Simulation summary

Task: estimate the DFT-PBEsol result for orthorhombic LaFeO3 in Pnma.
Answer: ΔHf -2.5 eV/atom
When it is measured, the formation enthalpy is -1374 kJ/mol (298 K).

Q: What does DFT (LDA) give for boron subphosphide (B6P) in R-3m?
A: The ΔHf is -0.3 eV/atom.
In the lab, B6P (R-3m) shows a formation enthalpy of -129.7 kJ/mol (298 K, from white phosphorus; uncertainty up to 25 kcal/mol; assumed Debye temperature used, vapour equilibrium).

Q: What does BEEF-vdW give for Tl2SnS3 in C2/m?
A: The ΔHf is -0.5 eV/atom.

Task: estimate the r2SCAN+D3 result for lanthanum oxybromide (LaOBr) in P4/nmm.
Answer: ΔHf -3.3 eV/atom

Q: What does PET-OMATPES (a learned potential that was trained on r2SCAN), at its own relaxed structure and not DFT's give for Sc5Ga3 in P63/mcm?
A: The ΔHf is -0.6 eV/atom.
In the lab, it shows a formation enthalpy of -475 kJ/mol (give or take 0.021, by high-temperature direct synthesis calorimetry).

Task: estimate the DFT (LDA) result for niobium tin carbide MAX phase in P63/mmc.
Answer: ΔHf -0.5 eV/atom

Q: What does vdW-DF2 give for epsilon-iron monosilicide?
A: The ΔHf is -0.1 eV/atom.
Measurements on it find a formation enthalpy of -78 kJ/mol, or -0.404 eV/atom.

Q: What does SCAN give for orthorhombic GeS2 in Fdd2?
A: The ΔHf is -0.4 eV/atom.
In the lab, GeS2 (phase not stated) shows a formation enthalpy of -125.4 kJ/mol, or -0.4332 eV/atom (298 K).

Q: What does r2SCAN+rVV10, corrected for spin-orbit coupling give for anglesite (lead sulfate)?
A: The ΔHf is -1.6 eV/atom.
When it is measured, the formation enthalpy is -918.4 kJ/mol (BaSO4 type, 298 K).

Q: What does revPBE+D3 give for KCu4AsS4 in P21?
A: The ΔHf is -0.3 eV/atom.

Q: What does DFT-r2SCAN give for MnAl2O4 spinel in Fd-3m?
A: The ΔHf is -2.9 eV/atom.
Measurements on it find a formation enthalpy of -501.4 kcal/mol (spinel, 298 K).

Task: estimate the LAK result for chalcopyrite zinc tin phosphide in I-42d.
Answer: ΔHf -0.3 eV/atom
In the lab, ZnSnP2 (I-42d) shows a formation enthalpy of -86.6 kJ/mol.

Task: estimate the vdW-DF-cx result for rhombohedral bismuth ferrite.
Answer: ΔHf -1.3 eV/atom

Q: What does BEEF-vdW give for tetragonal Mn2Sb in P4/nmm?
A: The ΔHf is 0.0 eV/atom.
In experiments on it, the formation enthalpy is -27 kJ/mol (give or take 0.015, at 298 K, by direct synthesis calorimetry).

Q: What does RPA give for NaCl-type cerium nitride (structure from r2SCAN relaxation)?
A: The ΔHf is -1.6 eV/atom.
Experiment gives CeN (Fm-3m) a formation enthalpy of -326.4 kJ/mol (cubic, 298 K).

Task: estimate the MS2 result for L12-ordered Mn3Ir.
Answer: ΔHf -0.3 eV/atom